Calculated properties

Compound  Symmetry  Case  observed  Functional  Remark  Result
chalcopyrite ZnSnN2  -  +0.5% biaxial strain in the (001) plane  -  HSE06  -  calculated bandgap energy 1.22 eV
NbRuMo  P3m1  -  -  SevenNet-l3i5 (machine-learned potential)  -  bulk modulus B 197 GPa
FeGa2Se4  P-42m  -  -  PBEsol+DMFT  not the ground state  calculated bandgap energy 0.43 eV
Mg2SiO4  I-42d  at 6 GPa  Mg2SiO4 (Pnma) at ambient pressure: volume 10.37 Å³/atom (295 K, diffraction)  PBEsol  -  mean atomic volume 10.3 Å³ per atom
Rb3WO3F3  R3  -  -  CHGNet 0.3.0+D3(BJ) (machine-learned potential)  -  bulk modulus B 32 GPa
Ba4Bi2O  I4/mmm  -  -  MACE-MPA-0 (machine-learned potential)  -  ΔE_f -1.45 eV atom⁻¹
Cu2SbPS8  C2  -  -  r2SCAN+D4  -  directional harmonic mean hole mass ⟨1/m_h*⟩⁻¹ 1.812 m0; energy relative to the composition-weighted average of CuPS4 and CuSbS4 in their P-1 forms -1.984 meV atom⁻¹
ordered PbSn0.5Si0.5As2  I-4  -  -  BEEF-vdW  -  calculated E_g (direct) 0.376 eV
ordered In0.5Ga0.5S0.25Se0.75  Cm  -  -  rVV10  -  mean atomic volume 27.2 Å³ per atom
Ba4PI4Br  C2/m  +1.6% biaxial strain in the (100) plane  -  revPBE0  -  calculated E_g (direct) 3.267 eV
Ba2LaTaO6  R-3  -  -  r2SCAN  -  lowest Γ-point phonon frequency excluding acoustic modes (imaginary reported as negative) 31.26 1/cm
ScPdNiGa  F-43m  -  -  PBEsol  -  DOS near E_F (about ±0.2 eV) 0.546 states/eV per atom; average electron speed at the Fermi level 5.397 10⁵ m/s; G_Hill 37.70 GPa; Young's modulus E in the Hill approximation 104.2 GPa; C11 173.3 GPa; C12 132.9 GPa
BaCaPI  R3m  -  -  PET-OMat-S+D3(BJ) (machine-learned potential)  -  C44 20.11 GPa; polycrystalline Poisson's ratio ν (Hill average) 0.250; longitudinal wave speed c_L in a polycrystal 3.740 km/s; isotropic aggregate V_S 2.160 km/s; θ_D from elastic constants 221.1 K
LaIr3Cu2  P6/mmm  -  -  HSE06  -  DOS near E_F (about ±0.2 eV) 0.533 states/eV per atom
chalcopyrite ZnSnAs2  I-42d  -0.8% uniaxial strain along [001]  unstrained ZnSnAs2 (chalcopyrite, I-42d): a = 5.851, c = 11.704 Å (298 K), density 5.53 g/cm³ (pycnometric)  HSE06  -  lattice parameter a 5.900 angstrom; c-axis length 11.70 angstrom; crystallographic density D_x 5.447 g/cm³; avg. NN distance r_NN 2.516 angstrom; minimum first-shell coordination distance d_min of As 2.483 angstrom; first-shell As bond distance (max.) 2.615 angstrom
ordered In0.8Al0.2P0.2Sb0.8  R3m  -  -  r2SCAN+SOC  doubtful: so small a gap may close between the k-points  calculated bandgap energy 0.05 eV
Ga6P2As3Sb  P3m1  -  -  optB86b-vdW  -  mean atomic volume 23.2 Å³ per atom
YSc2Ni3  P4/mmm  -  -  r2SCAN-L  -  DOS near E_F (about ±0.2 eV) 0.684 states/eV per atom
BaCaAuP  F-43m  -  -  r2SCAN  without LO-TO splitting  highest-frequency Γ mode without LO–TO splitting 153 1/cm
BaZnO2  P3_121  -3% uniaxial strain along [1-100], other dimensions held  -  rigid-ion Morse (force field)  without LO-TO splitting  highest-frequency Γ mode without LO–TO splitting 757 1/cm
Sr2PbGe3Sb3As  Cm  -  -  HLE16  doubtful: the gap is so narrow that the bands may be inverted  electron band mass 0.16 m0
YIrZn  Cmcm  -  -  PBEsol  -  DOS near E_F (about ±0.2 eV) 0.453 states/eV per atom; G_Hill 51.65 GPa; Young's modulus E in the Hill approximation 136.8 GPa; unscreened plasma energy averaged over polarisation directions 3.874 eV; product of resistivity and electron mean free path, averaged over directions 16.88 10⁻¹⁶ Ω m²; polycrystalline Poisson's ratio ν (Hill average) 0.324
AuCuZn  P3m1  -  -  vdW-DF-cx  -  ΔE_f -0.11 eV atom⁻¹
Cs2H2FCl3  Fmm2  -2.4% uniaxial strain along [100]  -  LDA  -  E_strained − E_unstrained 0.741 meV atom⁻¹; uniaxial stress (tension positive) -0.387 GPa
KMgAgTe2  I-4m2  -  -  r2SCAN  -  electron band mass 0.19 m0
Rb2AuAgS2  C2/m  -  -  r2SCAN  without LO-TO splitting  highest-frequency Γ mode without LO–TO splitting 344 1/cm
PbGe9  Cm  -  -  r2SCAN+rVV10  -  ΔE_f 0.08 eV atom⁻¹
LaPtNiAl  R3m  -  -  HISS+SOC  -  calculated bandgap energy 0.00 eV
Sc2SeO  R-3m  -  -  PBEsol  -  calculated bandgap energy 0.00 eV
Sn2Ta2O7  C2/m  -  Sn2Ta2O7 (Fd-3m): volume 13.04 Å³/atom (diffraction)  SevenNet-l3i5 (machine-learned potential)  -  mean atomic volume 14.0 Å³ per atom
BaVNiP2  I-4m2  -0.8% biaxial strain in the (110) plane  -  mTASK  -  net magnetic moment μ 0.24 μB/atom
HfNbC2  R-3m  -  -  PBEsol  -  electron-phonon resistivity at 300 K 18.0 μΩ·cm